Within r²SCAN, Sc3As2S (Immm) (at 5 GPa) is found to have a longest Sc bond length in the first coordination shell of 2.660 Å and a ΔV/V0 of -4.648 %.
orthorhombic Ca2 Cu1 Ga1 Rh1 (Imm2, #44) (pressurized to 2 GPa) was studied in HSE, where its density of states within about 0.2 eV of the Fermi energy equals 0.369 states/eV per atom.
Within PET-OMat-S (machine-learned potential), CoAs2 (P21/c) (+0.5% uniaxial strain along [010]) is found to have a mean atomic volume of 16 Å^3/atom. When unstrained CoAs2 (P21/c) is measured, the volume is 15.42 Å³/atom (diffraction).
Within BEEF-vdW, orthorhombic Cd1 Mg3 O4 (Cmmm, #65) is found to have a GH of 85.20 GPa, a Hill Young's modulus EH of 212.3 GPa, a Poisson's ratio νH in the Hill approximation of 0.246, a longitudinal wave speed cL in a polycrystal of 7.280 km s⁻¹ and a S-wave velocity of the polycrystalline material of 4.224 km s⁻¹.